Q: What does DFT (r2SCAN) give for B1 hafnium(IV) carbide (under biaxial strain of +1% in the (001) plane)?
A: The mean atomic volume is 12.7 A^3/atom.

Q: What does MACE-MPA-0 (machine-learned potential) give for β-elemental tin [I4₁/amd] (at a pressure of 3 GPa)?
A: The mean atomic volume is 26.8 A^3/atom.
As measured, Sn (I41/amd) at ambient pressure has a volume of 27.06 Å³/atom (298 K, diffraction).

Q: What does DFT-PBEsol give for trigonal InAl₂N₃ [P3m1] (under biaxial strain of -3% in the (0001) plane)?
A: The mean atomic volume is 11.5 A^3/atom.

Task: estimate the MACE-MPA-0 (machine-learned potential) result for zinc blende gallium monophosphide [F4̄3m] (under biaxial strain of +1.5% in the (001) plane).
Answer: mean atomic volume 21.2 A^3/atom
Experimentally, unstrained GaP (F-43m) has a volume of 20.24 Å³/atom (diffraction).

Task: estimate the MACE-MPA-0 (machine-learned potential) result for hcp Zn [P63/mmc] (at 5 GPa) (remark: doubtful: it relaxed to a cell whose proportions differ from the given one's by over 8%).
Answer: mean atomic volume 13.9 A^3/atom
When Zn (P63/mmc) at ambient pressure is measured, the volume is 15.21 Å³/atom (diffraction).

Task: estimate the MEAM (force field) result for wurtzite aluminium nitride [P6₃mc] (at a pressure of 15 GPa).
Answer: mean atomic volume 9.9 A^3/atom
In the lab, AlN (P63mc) at ambient pressure shows a volume of 10.43 Å³/atom (diffraction).

Q: What does PET-OMat-S (machine-learned potential) give for trigonal Sc₂InN₃ [P3̄m1]?
A: The mean atomic volume is 12.0 A^3/atom.

Q: What does DFT-PBEsol give for KMgBi [P4/nmm]?
A: The mean atomic volume is 33.0 A^3/atom.

Task: estimate the PET-MAD-S 1.6 (machine-learned potential) result for merenskyite (palladium ditelluride) (under biaxial strain of +1.2% in the (0001) plane).
Answer: mean atomic volume 25.5 A^3/atom
Experimentally, unstrained PdTe2 (P-3m1) has a volume of 23.90 Å³/atom (113 K, diffraction).

Task: estimate the PET-OMat-S (machine-learned potential) result for cubic barium difluoride (under biaxial strain of -3% in the (111) plane).
Answer: mean atomic volume 20.0 A^3/atom
In experiments on unstrained BaF2 (Fm-3m), the volume is 19.86 Å³/atom (diffraction).

Q: What does DFT-PBE give for rhombohedral Al₂AsP [R3̄m]?
A: The mean atomic volume is 17.5 A^3/atom.

Task: estimate the DFT-PBE result for scheelite strontium tungsten oxide [I4₁/a].
Answer: mean atomic volume 15.2 A^3/atom

Q: What does optB88-vdW give for B2 LuZn [Pm3̄m]?
A: The mean atomic volume is 20.5 A^3/atom.
When it is measured, the volume is 21.27 Å³/atom (diffraction).

Q: What does MACE-MPA-0 (machine-learned potential) give for tetragonal RuCuNb₂ [P4/mmm]?
A: The mean atomic volume is 15.7 A^3/atom.

Task: estimate the DFT (LDA) result for D022 TaNi3 [I4/mmm].
Answer: mean atomic volume 11.6 A^3/atom
As measured, it has a volume of 12.26 Å³/atom (diffraction).

Task: estimate the PET-OMAD-S (machine-learned potential) result for cubic LaPb₃Te₄ [Pm3̄m].
Answer: mean atomic volume 33.8 A^3/atom